BaLaGaO4 (I4mm) was studied in MACE-MPA-0+D3(BJ) (machine-learned potential) (remark: without LO-TO splitting), where its top zone-centre optical mode equals 571 cm^-1. Within SevenNet-l3i5 (machine-learned potential), BST 50/50 (Amm2) (remark: without LO-TO splitting) is found to have a top zone-centre optical mode of 685 cm^-1. Within PET-OMat-S (machine-learned potential), CuCoNi<sub>2</sub> (R-3m) (remark: without LO-TO splitting) is found to have a top zone-centre optical mode of 289 cm^-1. Ba<sub>10</sub>P<sub>5</sub>ClBr<sub>4</sub> (R-3m) was studied in PET-OMat-S (machine-learned potential) (remark: without LO-TO splitting), where its top zone-centre optical mode equals 241 cm^-1. Within r2SCAN meta-GGA, BaAl<sub>2</sub> (Fd-3m) (remark: without LO-TO splitting) is found to have a top zone-centre optical mode of 242 cm^-1. NaCuSe (P4/nmm) ((110) in-plane biaxial strain of +2.4%) was studied in PBE+D3(BJ)+U (remark: without LO-TO splitting), where its top zone-centre optical mode equals 208 cm^-1. Ag<sub>3</sub>Ni<sub>3</sub>Sn<sub>2</sub> (Pm) was studied in PET-OMat-S (machine-learned potential) (remark: without LO-TO splitting), where its top zone-centre optical mode equals 217 cm^-1. Ba<sub>2</sub>CaAs<sub>2</sub> (Cmc2<sub>1</sub>) was studied in MACE-MPA-0 (machine-learned potential) (remark: without LO-TO splitting), where its top zone-centre optical mode equals 198 cm^-1. dirubidium molybdate (Fd-3m) was studied in DFT (PBEsol) (remark: without LO-TO splitting), where its top zone-centre optical mode equals 882 cm^-1. Within DFT-LDA, cubic perovskite yttrium monoaluminate (remark: without LO-TO splitting) is found to have a top zone-centre optical mode of 826 cm^-1. SnGe<sub>2</sub>SiO<sub>8</sub> (Pmmm) ((001) in-plane biaxial strain of -0.75%) was studied in DFT (PBE) (remark: without LO-TO splitting), where its top zone-centre optical mode equals 866 cm^-1. Within DFT (PBE), InGaAlN3 (P3m1) (-0.75% biaxial strain in the (11-20) plane) (remark: without LO-TO splitting) is found to have a top zone-centre optical mode of 635 cm^-1. Within DFT (PBE), HfGe<sub>2</sub>SiO<sub>8</sub> (P2) (remark: without LO-TO splitting) is found to have a top zone-centre optical mode of 801 cm^-1. Zn<sub>3</sub>SeTe<sub>2</sub> (P3m1) was studied in Stillinger-Weber (force field) (remark: without LO-TO splitting), where its top zone-centre optical mode equals 315 cm^-1. Fe<sub>2</sub>PtNi (P3m1) was studied in SevenNet-0 (machine-learned potential) (remark: without LO-TO splitting), where its top zone-centre optical mode equals 298 cm^-1. As measured, unstrained Sr2TiO4 (I4/mmm) has a highest zone-centre phonon of 578 cm⁻¹ (powder, Raman). Within DFT (PBE), Ruddlesden-Popper distrontium titanate (+2% biaxial (110) strain at constant perpendicular cell length) (remark: without LO-TO splitting) is found to have a top zone-centre optical mode of 505 cm^-1. Within PET-OMAD-S (machine-learned potential), HgAl2Se4 (Fd-3m) (remark: without LO-TO splitting) is found to have a top zone-centre optical mode of 379 cm^-1. Within SevenNet-0 (machine-learned potential), Fe2CuNi (R-3m) (remark: without LO-TO splitting) is found to have a top zone-centre optical mode of 263 cm^-1. Within DFT (PBEsol), ZnSnPAs (I2<sub>1</sub>2<sub>1</sub>2<sub>1</sub>) (remark: without LO-TO splitting) is found to have a top zone-centre optical mode of 323 cm^-1. diindium monoxide (Pn-3m) was studied in DFT (PBE) (remark: without LO-TO splitting), where its top zone-centre optical mode equals 257 cm^-1. GeSi<sub>2</sub>O<sub>6</sub> (C2) (-2% uniaxial strain parallel to [001]) was studied in rigid-ion Morse (force field) (remark: without LO-TO splitting), where its top zone-centre optical mode equals 1047 cm^-1. hafnium(IV) carbide (Fm-3m) (lattice parameters set to TaC values) was studied in DFT (PBE) (remark: without LO-TO splitting), where its top zone-centre optical mode equals 529 cm^-1. Measurements on Si0.5Ge0.5 (diamond-type random alloy, Fd-3m) find a highest zone-centre phonon of 490 cm⁻¹ (film, 300 K, Raman scattering). SiGe (Pmma) was studied in GFN1-xTB (tight binding) (remark: without LO-TO splitting), where its top zone-centre optical mode equals 434 cm^-1. Measurements on unstrained InS (Pnnm) find a highest zone-centre phonon of 317.6 cm⁻¹ (single crystal, 300 K, Raman scattering). InS (R3m) (on the lattice of InSe) was studied in PBE+D4 (remark: without LO-TO splitting), where its top zone-centre optical mode equals 259 cm^-1. Within PET-OMat-S (machine-learned potential), RuCoAs (P4/nmm) (remark: without LO-TO splitting) is found to have a top zone-centre optical mode of 309 cm^-1. When CaS (Fm-3m) is measured, the highest zone-centre phonon is 232 cm⁻¹ (infrared spectroscopy). Within DFT (PBEsol), B1 calcium monosulfide (remark: without LO-TO splitting) is found to have a top zone-centre optical mode of 230 cm^-1. Within DFT-LDA, plumbous oxide (Pmn2<sub>1</sub>) (lattice parameters set to SnO values) (remark: without LO-TO splitting) is found to have a top zone-centre optical mode of 427 cm^-1. Within bond-order (force field), CdZnTe2 (R3m) (remark: without LO-TO splitting) is found to have a top zone-centre optical mode of 226 cm^-1. Within DFT (PBEsol), cubic indium digermanate (2 GPa) (remark: without LO-TO splitting) is found to have a top zone-centre optical mode of 792 cm^-1. FePtPdNi (Pmmm) was studied in SevenNet-0 (machine-learned potential) (remark: without LO-TO splitting), where its top zone-centre optical mode equals 185 cm^-1. Within Stillinger-Weber (force field), CdHgTe<sub>2</sub> (P3m1) (-1% uniaxial strain parallel to [11-20]) (remark: without LO-TO splitting) is found to have a top zone-centre optical mode of 199 cm^-1. hexagonal trisodium antimonide (P6<sub>3</sub>/mmc) was studied in RPBE (remark: without LO-TO splitting), where its top zone-centre optical mode equals 194 cm^-1.